[LDA] MgCu9Sn2 (R-3m): D(E) averaged from about 0.4 eV below to about 0.4 eV above EF = 0.346 states/eV per atom
[GGA-PBEsol] RuNiAl12 (#38), neutral hydrogen interstitial, 28 atoms/cell: D(E) averaged from about 0.4 eV below to about 0.4 eV above EF = 0.393 states/eV per atom
[r2SCAN+SOC] TaMoN (#129), silver atom occupying a molybdenum lattice site, with 25% silver: D(E) averaged from about 0.4 eV below to about 0.4 eV above EF = 0.408 states/eV per atom
[LDA] D03 Fe3Ge: D(E) averaged from about 0.4 eV below to about 0.4 eV above EF = 0.885 states/eV per atom, spin polarization P close to the Fermi level = -32.71 %, maximum spin magnetic moment on a single atom = 2.625 μ_B; vs experiment: Fe3Ge (Pm-3m): ordered moment 2.2 μB (for Fe, magnetization and Mossbauer spectroscopy)
[rev-vdW-DF2] RuCu8Al3 (P3m1): D(E) averaged from about 0.4 eV below to about 0.4 eV above EF = 0.366 states/eV per atom
[optB88-vdW] hexagonal Pd2Ge, silver atom occupying a palladium lattice site (11-fold site), with 5.56% silver: D(E) averaged from about 0.4 eV below to about 0.4 eV above EF = 0.205 states/eV per atom
[HSE06] YRuP (#189), nickel atom occupying a ruthenium lattice site, on 1 of 9 sublattice sites: D(E) averaged from about 0.4 eV below to about 0.4 eV above EF = 0.223 states/eV per atom
[HSE06] Nb3Mo3PtAl (R3), neutral Pt-on-Nb antisite, 32-atom cell: D(E) averaged from about 0.4 eV below to about 0.4 eV above EF = 0.751 states/eV per atom
[GGA-PBEsol] CaLa2Zn3 (P4/mmm), neutral Zn-on-La antisite, 24-atom cell: D(E) averaged from about 0.4 eV below to about 0.4 eV above EF = 0.808 states/eV per atom
[GGA-PBEsol] tantalum digermanide (TaGe2) (#151): D(E) averaged from about 0.4 eV below to about 0.4 eV above EF = 0.323 states/eV per atom
[r²SCAN] Sr2Pt3Zn6 (P-62m): D(E) averaged from about 0.4 eV below to about 0.4 eV above EF = 0.361 states/eV per atom
[GGA-PBEsol] MgSc2Ir (Fm-3m), Mn substituting for Sc, 1 in 16: D(E) averaged from about 0.4 eV below to about 0.4 eV above EF = 0.691 states/eV per atom, spin polarization P close to the Fermi level = 2.75 %, net μ_spin per cell = 3.928 μ_B, maximum spin magnetic moment on a single atom = 3.760 μ_B
[HSE06] LuScMn3FeC4 (#5): D(E) averaged from about 0.4 eV below to about 0.4 eV above EF = 0.264 states/eV per atom, energy relative to the composition-weighted average of LuScMn4C4 and LuScFe4C4 in their F222 forms = -13.43 meV/atom
[HSE06] Ta4PdIr11 (#38), close dopant pair: D(E) averaged from about 0.4 eV below to about 0.4 eV above EF = 0.277 states/eV per atom
[LDA] Ca2Pt2In (#15): D(E) averaged from about 0.4 eV below to about 0.4 eV above EF = 0.389 states/eV per atom
[BEEF-vdW] MoCr4Pt (F-43m), Mn substituting for Cr, 1 in 16: D(E) averaged from about 0.4 eV below to about 0.4 eV above EF = 1.001 states/eV per atom